At the PBE0 level, zinc-blende AlAs (space group F-43m) shows a calculated widest band gap in the vicinity of the Fermi level of 2.784 eV and a calculated HOMO-LUMO gap of 2.784 eV. Experimentally, it has a band gap of 2.16 eV (298 K).

According to hybrid DFT (HSE06), a neutral vacant O site (Va_O) (site 2 of 6) in Hf3Zr3N4O6 (space group Cm) (supercell of 32 atoms) has a calculated widest band gap in the vicinity of the Fermi level of 2.083 eV and a calculated HOMO-LUMO gap of 1.721 eV.

According to DFT (PBEsol), a Cl-for-O substitution (Cl_O) in ScYO3 (space group R3c) (dopant: Cl, 8.33%) has a calculated widest band gap in the vicinity of the Fermi level of 4.072 eV and a calculated HOMO-LUMO gap of 0.000 eV. When ScYO3 (phase not stated) is measured, the band gap is 5.8 eV (film, co-sputtered on Ge).

At the DFT (PBEsol) level, a F-for-O substitution (F_O) (site 2 of 3) in theta-Al2O3 (space group C2/m) (dopant: F, 5.56%) shows a calculated widest band gap in the vicinity of the Fermi level of 3.160 eV and a calculated HOMO-LUMO gap of 0.288 eV. When undoped Al2O3 (θ, C2/m) is measured, the band gap is 7.4 eV.

According to B3LYP, a neutral vacant Sn site (Va_Sn) in ordered Sn0.5Ge0.5O (space group P4/nmm) (supercell of 32 atoms) has a calculated widest band gap in the vicinity of the Fermi level of 1.993 eV and a calculated HOMO-LUMO gap of 0.373 eV.

According to DFT (LDA), a neutral W-on-Hf antisite (W_Hf) in HfWO5 (space group Pmc21) (supercell of 28 atoms) (remark: doubtful: the moment doesn't fit the electron count, so bands are partly filled on this k-mesh) has a calculated widest band gap in the vicinity of the Fermi level of 1.823 eV and a calculated HOMO-LUMO gap of 0.000 eV.

According to hybrid DFT (HSE06), S substituting for Cl in LiCl (space group Immm) (under +1.5% of biaxial strain in the (110) plane, 1 in 27) has a calculated widest band gap in the vicinity of the Fermi level of 4.872 eV, a calculated HOMO-LUMO gap of 1.840 eV, a cell spin magnetic moment of 1 μB and a maximum local spin moment of 0.491 μB. Measurements on undoped LiCl (NaCl structure, Fm-3m) find a band gap of 9.4 eV.

At the hybrid DFT (HSE06) level, N substituting for O (next to 3 Mg and 1 Zn) in MgZn2O3 (space group P3m1) (1 in 12) shows a calculated widest band gap in the vicinity of the Fermi level of 1.792 eV, a calculated HOMO-LUMO gap of 0.000 eV, a cell spin magnetic moment of 1 μB and a maximum local spin moment of 0.570 μB. As measured, MgZn2O3 (alloy, P63mc) has a band gap of 3.99 eV (film, optical transmission).

According to PBE+D3(BJ), CdZnSnGeO6 (space group R3) has a calculated widest band gap in the vicinity of the Fermi level of 1.462 eV and a calculated HOMO-LUMO gap of 1.462 eV.

At the PBE0 level, Cu2ZnGeSe4 (space group I-4) (remark: doubtful: the step to a band edge, which was taken from another method's bands, may not hold here) shows a calculated widest band gap in the vicinity of the Fermi level of 1.674 eV and a calculated HOMO-LUMO gap of 1.674 eV. In the lab, Cu2ZnGeSe4 (I-4) shows a band gap of 1.38 eV (powder, diffuse reflectance).

At the PBEsol+D3(BJ) level, a Pb-for-Al substitution (Pb_Al) in GaAlAsSb (space group R3m) (1-in-7 replacement) shows a calculated widest band gap in the vicinity of the Fermi level of 0.397 eV and a calculated HOMO-LUMO gap of 0.000 eV.

At the HSE06@PBE level, CdZn5S6 (space group P3m1) shows a calculated widest band gap in the vicinity of the Fermi level of 2.748 eV and a calculated HOMO-LUMO gap of 2.748 eV.

According to hybrid DFT (HSE06), a F-for-O substitution (F_O) in ZrO2 (space group Ccce) (doped with 25% fluorine and biaxially strained by +1.5% in the (110) plane) (remark: doubtful: the moment doesn't fit the electron count, so bands are partly filled on this k-mesh) has a calculated widest band gap in the vicinity of the Fermi level of 4.266 eV, a calculated HOMO-LUMO gap of 0.000 eV, a cell spin magnetic moment of 0.750 μB and a maximum local spin moment of 0.224 μB. Measurements on undoped ZrO2 (P21/c) find a band gap of 5.5 eV.

At the DFT (r2SCAN) level, a C-for-N substitution (C_N) (next to 3 Si) in ordered Sn1.5Si1.5N4 (space group P-6) (1-in-16 replacement) shows a calculated widest band gap in the vicinity of the Fermi level of 1.478 eV and a calculated HOMO-LUMO gap of 1.478 eV.

According to r²SCAN0, CaZnBiF (space group P4/nmm) has a calculated widest band gap in the vicinity of the Fermi level of 1.726 eV and a calculated HOMO-LUMO gap of 1.726 eV.

According to HSEsol, a neutral vacant As site (Va_As) in Ca2Mg4AsN3 (space group Cm) (supercell of 50 atoms) has a calculated widest band gap in the vicinity of the Fermi level of 0.638 eV, a calculated HOMO-LUMO gap of 0.331 eV, a cell spin magnetic moment of 1 μB and a maximum local spin moment of 0.041 μB.